Computed values

Compound; Space group; System; Method; Result; experiment
BaSrNb2O6; Fm-3m; neutral Nb vacancy, 30-atom cell, from the pure elements; PBEsol; E_form 3.36 eV; -
Ni6TlAlN2; #123; -; r2SCAN; "elastic constant C33 300.4 GPa; elastic constant C44 53.04 GPa"; -
aluminium oxychloride (AlOCl); #59; 2D sheet, 1 layer; HSE06@PBE; calculated minimum vertical band gap 7.678 eV; -
Li2TaNbO6; #148; -; PBE; CBM effective mass 0.63 m₀; -
cubic perovskite potassium manganese trifluoride; -; copper dopant on a manganese site (Cu_Mn), 1 in 8; PBE; "total spin magnetic moment of the cell 4.002 μB; highest spin moment of any atom 4.473 μB"; -
bismuth oxyselenide (Bi2O2Se); #139; neutral vacant selenium site (Va_Se), 25-atom cell; PBEsol; "average outward breathing displacement of the defect's nearest neighbours 0.011 Å; displacement d_max of the most displaced host atom 0.036 Å"; -
diamond cubic Si; Fd-3m; -; LDA; volume per atom 20.0 Å³/atom; volume 20.02 Å³/atom (298 K, diffraction)
CuBi2; #140; -; PBEsol; "a 7.087 Å; lattice constant c 5.583 Å"; -